{"formula": "orthorhombic BRe3", "sg": "#63", "xc": "DFT (PBE)", "D(E) averaged from about 0.2 eV below to about 0.2 eV above EF [states/eV per atom]": 0.569}
{"formula": "rutile NbO2", "sg": "P42/mnm", "xc": "WC", "D(E) averaged from about 0.2 eV below to about 0.2 eV above EF [states/eV per atom]": 0.502}
{"formula": "L12 TaIr3", "sg": "Pm-3m", "xc": "MS2", "D(E) averaged from about 0.2 eV below to about 0.2 eV above EF [states/eV per atom]": 0.327, "average vF [10⁵ m/s]": 6.387}
{"formula": "orthorhombic FeRu", "sg": "#65", "xc": "LDA (VWN)", "D(E) averaged from about 0.2 eV below to about 0.2 eV above EF [states/eV per atom]": 1.411, "average vF [10⁵ m/s]": 3.506, "spin polarization near EF [%]": -3.39, "maximum site-projected spin moment [μ_B]": 2.568}
{"formula": "tetragonal Ge2LaRu2", "sg": "#139", "case": "fixed HoRu2Ge2 cell", "xc": "PBEsol+U", "D(E) averaged from about 0.2 eV below to about 0.2 eV above EF [states/eV per atom]": 0.462}
{"formula": "rammelsbergite (As2Ni)", "case": "-0.8% equibiaxial strain in (001)", "xc": "DFT (r2SCAN)", "D(E) averaged from about 0.2 eV below to about 0.2 eV above EF [states/eV per atom]": 0.347, "energy relative to the unstrained structure [meV per atom]": 1.413, "⟨σ∥⟩ (tension positive) [GPa]": -1.756}
{"formula": "tetragonal C2Ca3Cd2Hf3", "sg": "#115", "case": "-1.5% equibiaxial strain in (001)", "xc": "DFT (PBEsol)", "remark": "doubtful: the average over energy may be far from the value at the Fermi level itself, and can even change the other way", "D(E) averaged from about 0.2 eV below to about 0.2 eV above EF [states/eV per atom]": 0.828}
{"formula": "orthorhombic AgCoZr2", "sg": "#38", "xc": "DFT (PBE)", "D(E) averaged from about 0.2 eV below to about 0.2 eV above EF [states/eV per atom]": 0.868, "average vF [10⁵ m/s]": 2.131}
{"formula": "rutile WO2", "sg": "P42/mnm", "xc": "DFT (r2SCAN)", "remark": "doubtful", "D(E) averaged from about 0.2 eV below to about 0.2 eV above EF [states/eV per atom]": 0.214}
{"formula": "tetragonal CoNd2O4", "sg": "#139", "xc": "DFT (PBE)", "remark": "doubtful", "D(E) averaged from about 0.2 eV below to about 0.2 eV above EF [states/eV per atom]": 0.776, "spin polarization near EF [%]": 2.54}
{"formula": "tetragonal AgAl2Co", "sg": "#123", "xc": "DFT (PBE)", "D(E) averaged from about 0.2 eV below to about 0.2 eV above EF [states/eV per atom]": 0.308, "average vF [10⁵ m/s]": 6.859, "spin polarization near EF [%]": 14.38, "maximum site-projected spin moment [μ_B]": 0.573}
{"formula": "rhombohedral MoRe", "sg": "#166", "case": "external pressure of 16 GPa", "xc": "DFT (PBE)", "D(E) averaged from about 0.2 eV below to about 0.2 eV above EF [states/eV per atom]": 0.862, "average vF [10⁵ m/s]": 6.693, "enthalpy relative to the P3m1 phase [meV per atom]": -0.980}
{"formula": "L12 Fe3Ga", "sg": "#221", "case": "[001] axis strained by +3%, remaining dimensions unchanged", "xc": "DFT (LDA)", "D(E) averaged from about 0.2 eV below to about 0.2 eV above EF [states/eV per atom]": 0.586, "average vF [10⁵ m/s]": 2.535, "spin polarization near EF [%]": -11.14, "maximum site-projected spin moment [μ_B]": 2.261, "experimental value": "unstrained Fe3Ga (Fm-3m): ordered moment 1.5 μB (for Fe, 298 K, site A)"}
{"formula": "δ-NTi", "xc": "WC", "D(E) averaged from about 0.2 eV below to about 0.2 eV above EF [states/eV per atom]": 0.404, "average vF [10⁵ m/s]": 7.287, "G_Hill [GPa]": 197.9, "Young's modulus (Voigt–Reuss–Hill average) [GPa]": 485.0, "elastic tensor component C11 [GPa]": 627.6, "elastic tensor component C12 [GPa]": 127.9, "experimental value": "shear modulus 210 GPa (polycrystal, 298 K), Young's modulus 440 GPa, C11 625 GPa (cubic), C12 165 GPa (cubic)"}
{"formula": "Al2PBi", "sg": "R3m", "xc": "DFT (PBEsol)", "remark": "doubtful", "D(E) averaged from about 0.2 eV below to about 0.2 eV above EF [states/eV per atom]": 0.060}
{"formula": "hexagonal Ag4CSSr", "sg": "#187", "case": "fixed Na4SrCS cell", "xc": "DFT (PBEsol)", "D(E) averaged from about 0.2 eV below to about 0.2 eV above EF [states/eV per atom]": 0.361}
{"formula": "tetragonal PbSi", "sg": "#119", "xc": "DFT (PBE)", "D(E) averaged from about 0.2 eV below to about 0.2 eV above EF [states/eV per atom]": 0.463, "average vF [10⁵ m/s]": 12.12}
{"formula": "tetragonal Ag2Si2Sr", "sg": "#139", "case": "external pressure of 1 GPa", "xc": "DFT (PBEsol)", "D(E) averaged from about 0.2 eV below to about 0.2 eV above EF [states/eV per atom]": 0.293}
{"formula": "fcc Ni", "case": "external pressure of 4.5 GPa", "xc": "DFT (PBEsol)", "D(E) averaged from about 0.2 eV below to about 0.2 eV above EF [states/eV per atom]": 1.639, "average vF [10⁵ m/s]": 2.841, "spin polarization near EF [%]": -79.62, "maximum site-projected spin moment [μ_B]": 0.612, "enthalpy difference with respect to the hcp phase [meV per atom]": -28.99, "experimental value": "Ni (Fm-3m) at ambient pressure: ordered moment 0.62 μB (for Ni, neutron scattering)"}
{"formula": "hexagonal AgN4Sc2Sn", "sg": "#187", "xc": "SCAN", "D(E) averaged from about 0.2 eV below to about 0.2 eV above EF [states/eV per atom]": 0.270}
{"formula": "RuWCN", "sg": "P-6m2", "xc": "DFT (PBE)", "D(E) averaged from about 0.2 eV below to about 0.2 eV above EF [states/eV per atom]": 0.659}
{"formula": "Au", "sg": "Fm-3m", "xc": "DFT (PBEsol)", "D(E) averaged from about 0.2 eV below to about 0.2 eV above EF [states/eV per atom]": 0.284, "average vF [10⁵ m/s]": 13.36, "G_Hill [GPa]": 23.87, "Young's modulus (Voigt–Reuss–Hill average) [GPa]": 68.50, "elastic tensor component C11 [GPa]": 192.8, "elastic tensor component C12 [GPa]": 166.1, "experimental value": "shear modulus 27 GPa (polycrystal, pure, annealed), Young's modulus 82.7 GPa (fcc), C11 190 GPa, C12 157 GPa (fcc)"}
{"formula": "tetragonal HfN2V", "sg": "#123", "case": "fixed HfNbN2 cell", "xc": "PW91", "D(E) averaged from about 0.2 eV below to about 0.2 eV above EF [states/eV per atom]": 0.697, "average vF [10⁵ m/s]": 3.303, "spin polarization near EF [%]": 59.44, "maximum site-projected spin moment [μ_B]": 1.719}
{"formula": "rhombohedral Ag2AuLu4Pt", "sg": "#166", "xc": "DFT (LDA)", "D(E) averaged from about 0.2 eV below to about 0.2 eV above EF [states/eV per atom]": 0.532}
{"formula": "tetragonal Co2HfSi2", "sg": "#139", "case": "ε_biax = +1.6% in the (001) plane, all other strains zero", "xc": "DFT (PBEsol)", "D(E) averaged from about 0.2 eV below to about 0.2 eV above EF [states/eV per atom]": 0.576, "energy relative to the unstrained structure [meV per atom]": 9.357, "⟨σ∥⟩ (tension positive) [GPa]": 6.828}
{"formula": "AgCu2Al3", "sg": "P2/m", "xc": "DFT (LDA)", "D(E) averaged from about 0.2 eV below to about 0.2 eV above EF [states/eV per atom]": 0.317}
{"formula": "hexagonal Zn3Zr", "sg": "#194", "xc": "LDA (VWN)", "D(E) averaged from about 0.2 eV below to about 0.2 eV above EF [states/eV per atom]": 0.412}
{"formula": "monoclinic Cu5NiSn2", "sg": "#6", "case": "-0.8% uniaxial deformation along [001]", "xc": "DFT (PBEsol)", "D(E) averaged from about 0.2 eV below to about 0.2 eV above EF [states/eV per atom]": 0.333, "energy relative to the unstrained structure [meV per atom]": 0.432, "applied uniaxial stress (σ > 0 for tension) [GPa]": -1.198}
{"formula": "TaMoS2Te2", "sg": "P-6m2", "case": "+1.6% uniaxial strain along [0001]", "xc": "DFT (PBEsol)", "D(E) averaged from about 0.2 eV below to about 0.2 eV above EF [states/eV per atom]": 0.688}
{"formula": "TaNbS2Se2", "case": "sheet, +0.8% biaxial strain in its plane", "xc": "DFT (LDA)", "D(E) averaged from about 0.2 eV below to about 0.2 eV above EF [states/eV per atom]": 0.530, "energy relative to the unstrained structure [meV per atom]": 1.299, "average in-plane stress (tensile positive) [N/m]": 0.883}
{"formula": "rhombohedral AgIn3O2", "sg": "#166", "xc": "DFT (PBEsol)", "D(E) averaged from about 0.2 eV below to about 0.2 eV above EF [states/eV per atom]": 0.422}
{"formula": "rock salt LaTe", "sg": "#225", "xc": "DFT (PBEsol)", "D(E) averaged from about 0.2 eV below to about 0.2 eV above EF [states/eV per atom]": 0.678, "average vF [10⁵ m/s]": 6.554}